## galena (PbS), +1% biaxial strain in the (110) plane
DFT-r2SCAN results
cell volume per atom: 27 Å³/atom
measured: unstrained PbS (Fm-3m): volume = 26.06 Å³/atom (250 K, diffraction)

## GeO2S2Sr2 [No. 12]
DFT-PBEsol results
remark: doubtful
hole effective mass (harmonic mean over directions): 1.105 m_0